When H2 (solid, P63/mmc) at ambient pressure is measured, the band gap is 15.0 eV (solid molecular hydrogen). HSE06+D3 gives H (space group P63/mmc) (at 4 GPa) a theoretical band gap E$_{g}$ of 8.3 eV. HSE12s predicts that trigonal HfSn$_{2}$S$_{4}$Se$_{2}$ (space group P$\bar{3}$m1) has a theoretical band gap E$_{g}$ of 1.5 eV. TPSSh predicts that LiTa3O8 (space group C2/c) has a theoretical band gap E$_{g}$ of 4.4 eV. DD-PBE0 gives monoclinic Ag$_{2}$CdSiSe$_{3}$Te (space group Cm) (ε$_{biax}$ = +3% in the (100) plane) a theoretical band gap E$_{g}$ of 1.0 eV. HSE06 gives orthorhombic Mn$_{2}$Fe$_{3}$ (space group Fmmm) (pressurized to 12 GPa) (remark: doubtful: the cell isn't fully relaxed) a theoretical band gap E$_{g}$ of 0.0 eV. HSE06 predicts that Sc6Pt4AlGa (space group C2/m) has a theoretical band gap E$_{g}$ of 0.0 eV. r2SCAN0 gives NaLiHg2I6 (space group Cm) a theoretical band gap E$_{g}$ of 3.2 eV. r²SCAN predicts that BiAuTe2 (space group R-3m) has a theoretical band gap E$_{g}$ of 0.9 eV. PBEsol gives hexagonal NaIrTe$_{2}$ (space group P6$_{3}$/mmc) (ε$_{biax}$ = -0.75% in the (0001) plane) a theoretical band gap E$_{g}$ of 0.4 eV. In the lab, unstrained CdS (wurtzite, P63mc) shows a band gap of 2.42 eV (at Γ). LC-ωPBE predicts that hexagonal cadmium sulfide (uniaxial [0001] strain of +2%) has a theoretical band gap E$_{g}$ of 7.0 eV. LAK predicts that monoclinic PbSi$_{3}$Ge$_{4}$ (space group Pm) has a theoretical band gap E$_{g}$ of 0.4 eV. r²SCAN gives tetragonal titanium orthosilicate (TiSiO$_{4}$) (space group I$\bar{4}$) (ε$_{biax}$ = +3% in the (001) plane) a theoretical band gap E$_{g}$ of 4.3 eV. LAK gives tetragonal LiIn$_{2}$AsS$_{2}$ (space group I$\bar{4}$m2) a theoretical band gap E$_{g}$ of 1.5 eV. When Li2O (Fm-3m) is measured, the band gap is 8.0 eV. PBEsol gives cubic lithium oxide (Li$_{2}$O) (space group Fm$\bar{3}$m) a theoretical band gap E$_{g}$ of 4.9 eV. DD-PBE0 predicts that orthorhombic SnSiO$_{4}$ (space group Pnc2) has a theoretical band gap E$_{g}$ of 5.3 eV. mBJ predicts that rhombohedral Cd$_{4}$BeTe$_{5}$ (space group R3m) (uniaxial [0001] strain of -1%) has a theoretical band gap E$_{g}$ of 1.9 eV. PBEsol gives monoclinic Li$_{2}$CdTi$_{6}$C$_{3}$ (space group Cm) a theoretical band gap E$_{g}$ of 0.0 eV. OFR2 gives L12 Ni3Fe (space group Pm-3m) (-1% uniaxial strain along [110]) a theoretical band gap E$_{g}$ of 0.0 eV. GW (G0W0@r2SCAN) predicts that Ca5SSe4 (space group Immm) (remark: doubtful: differences from other cells or methods may come from unequal k-meshes, smearings or other settings) has a theoretical band gap E$_{g}$ of 3.7 eV. HSE06 gives trigonal Sn$_{3}$Ge$_{2}$Si$_{3}$ (space group P3m1) (pressurized to 2 GPa) a theoretical band gap E$_{g}$ of 0.0 eV. HSE06 gives Y4Au3Li (space group P4/mmm) a theoretical band gap E$_{g}$ of 0.0 eV. mBEEF predicts that rhombohedral Zn$_{3}$Al (space group R$\bar{3}$m) (with the lattice vectors of Au$_{3}$Al) has a theoretical band gap E$_{g}$ of 0.0 eV. r²SCAN gives tetragonal Rh$_{2}$Au$_{3}$ (space group I4/mmm) a theoretical band gap E$_{g}$ of 0.0 eV. GW (G0W0@HSE06) predicts that trigonal BaBePH (space group P3m1) has a theoretical band gap E$_{g}$ of 2.5 eV.